First-principles data

Formula, Symmetry, System, Method, Volume [Å³/atom], experiment
C₇H₁₂Cl₆N₆O₆, "C2, #5", at 1 GPa, vdW-DF-cx, 11, "C7H12Cl6N6O6 (C2) at ambient pressure: volume = 12.30 Å³/atom (295 K, diffraction)"
PbPt₁₀Si, "Pmmm, #47", -, HSE06 hybrid DFT, 16, -
TiPt2S2Se4, P-3m1, -, rev-vdW-DF2, 21, -
TaTi₅Sb₂, "P4̄m2, #115", -2% uniaxial strain along [001], DFT (PBEsol), 17, -